First-principles data

Task: estimate the r2SCAN result for Zn3MoN4 [Pmn21] (-3% biaxial strain in the (001) plane) (remark: without LO-TO splitting).
Answer: highest Γ-point phonon frequency 869 1/cm

Task: estimate the r2SCAN+D3(BJ)-ATM result for BaHfAs2O8 [C2/m] (remark: without LO-TO splitting).
Answer: highest Γ-point phonon frequency 960 1/cm

Task: estimate the HSE06 result for ScCu2Al3 [P6/mmm].
Answer: wavenumber of the lowest-lying optical phonon at the Brillouin zone centre (negative if imaginary) 85.51 1/cm

Task: estimate the r2SCAN result for Zr3Sc3Ru2Pt4 [I4/mmm].
Answer: average volume per atom 18 Å3/atom

Q: What does PBEsol give for PtGe [P2_13]?
A: The average DOS within approximately ±0.2 eV of the Fermi level is 0.333 states/eV per atom.

Task: estimate the HSE06 result for SrGe3Si [I4mm].
Answer: theoretical band gap 0.0 eV

Task: estimate the AM05 result for WNi3 [R-3m].
Answer: average DOS within approximately ±0.4 eV of the Fermi level 1.506 states/eV per atom, spin polarization near E_F 19.71 % and largest local spin magnetic moment μ_spin 0.583 Bohr magnetons

Q: What does LDA give for Y2VCu3 [R-3m] (cell parameters taken from Y2VIr3)?
A: The average DOS within approximately ±0.2 eV of the Fermi level is 1.148 states/eV per atom, the spin polarization near E_F is 5.47 % and the largest local spin magnetic moment μ_spin is 2.158 Bohr magnetons.

Q: What does PET-OMAD-S (machine-learned potential) give for Zn2LaSi2 [P4/mmm]?
A: The Hill shear modulus is 38.05 GPa, the Young's modulus (Voigt–Reuss–Hill average) is 99.01 GPa, the elastic stiffness c11 is 131.2 GPa, the elastic stiffness c12 is 63.66 GPa, the elastic stiffness c13 is 52.49 GPa and the elastic stiffness c33 is 146.8 GPa.

Task: estimate the LDA (VWN) result for ordered MgS0.2Se0.8 [I4/mmm] (+0.75% (001) biaxial strain).
Answer: theoretical band gap 1.7 eV

Task: estimate the HSE06 result for Sc3Pt2Al [Immm].
Answer: formation enthalpy -1.2 eV atom⁻¹

Task: estimate the HISS+SOC result for RbKScF5 [Pmmm].
Answer: theoretical band gap 9.5 eV

Task: estimate the HISS result for Ti4RhCu [P4/mmm].
Answer: average DOS within approximately ±0.2 eV of the Fermi level 0.364 states/eV per atom

Q: What does WC give for TaNbCu3Al3 [P4mm] (+3% (001) biaxial strain)?
A: The average DOS within approximately ±0.2 eV of the Fermi level is 0.555 states/eV per atom.

Task: estimate the HSE06 result for Na4AuBr2Cl [P2/m].
Answer: theoretical band gap 2.9 eV

Task: estimate the PBEsol result for Li3InAl2Se6 [I-4].
Answer: static k value 8

Task: estimate the LDA result for Sc2InN3 [Immm] (15 GPa).
Answer: theoretical band gap 1.0 eV

Task: estimate the HSE06 result for LiGaSeS [I212121] (+0.75% biaxial strain in the (001) plane).
Answer: average volume per atom 22 Å3/atom

Q: What does LDA give for BaCu [P6_3/mmc]?
A: The formation enthalpy is 0.0 eV atom⁻¹.

Task: estimate the r2SCAN result for Ti4TaWAl6 [C2/m].
Answer: average volume per atom 16 Å3/atom

Task: estimate the PBEsol result for ordered Ge0.875Sn0.125 [Cm] (remark: without LO-TO splitting).
Answer: highest Γ-point phonon frequency 277 1/cm
In the lab, Ge0.875Sn0.125 (alloy, diamond cubic, biaxially strained, Fd-3m) shows a highest zone-centre phonon of 295 cm⁻¹ (film, 125 K, Raman spectroscopy).

Task: estimate the r2SCAN+SOC result for Mo2Ru3Ag2Rh [Amm2] (cell parameters taken from Mo2Ru3Ir2Rh).
Answer: average DOS within approximately ±0.2 eV of the Fermi level 0.664 states/eV per atom

Task: estimate the PBEsol result for LiAlS2O8 [C2/m].
Answer: directionally averaged hole effective mass (harmonic mean) 1.982 m_e, Hill shear modulus 32.71 GPa, Young's modulus (Voigt–Reuss–Hill average) 77.21 GPa, VRH Poisson's ratio 0.180 and longitudinal wave velocity of the polycrystalline aggregate 5.451 km s⁻¹

Task: estimate the Tersoff (force field) result for SiGe [R-3m] (+0.75% biaxial strain in the (0001) plane).
Answer: energy difference ΔE with respect to the unstrained lattice 1.478 meV atom⁻¹ and mean in-plane normal stress in the tension-positive convention 1.468 GPa

Task: estimate the r2SCAN result for NbAs [I4_1md] (+2% (110) biaxial strain).
Answer: average volume per atom 18 Å3/atom
Experimentally, unstrained NbAs (I41md) has a volume of 17.39 Å³/atom (diffraction).

Task: estimate the r2SCAN result for HfCuGaAl [Pmmm].
Answer: average DOS within approximately ±0.2 eV of the Fermi level 0.309 states/eV per atom, Fermi-surface average of v_F 6.871 10⁵ m/s, intraband plasma frequency ω_p (isotropic average) 5.295 eV and direction-averaged resistivity scaling figure of merit (ρ_0λ) 14.09 10⁻¹⁶ Ω m²

Task: estimate the rVV10 result for TaPtSe3Te [Cm] (-2.4% biaxial strain in the (100) plane).
Answer: wavenumber of the lowest-lying optical phonon at the Brillouin zone centre (negative if imaginary) 68.93 1/cm

Task: estimate the rVV10 result for V2PtS4Se2 [C2/m].
Answer: theoretical band gap 0.0 eV

Q: What does HSE06 give for CdPdAu6 [I4/mmm] (2 GPa)?
A: The wavenumber of the lowest-lying optical phonon at the Brillouin zone centre (negative if imaginary) is 58.50 1/cm.

Q: What does LDA give for BaAg2GaGe [I4mm]?
A: The average volume per atom is 22 Å3/atom.

Task: estimate the MACE-MPA-0+D3(BJ) (machine-learned potential) result for CsRbPtH2 [R3m].
Answer: bulk modulus 15 GPa

Q: What does PBEsol give for KO2Cl [C2/c]?
A: The effective mass of electrons is 1.88 m_e.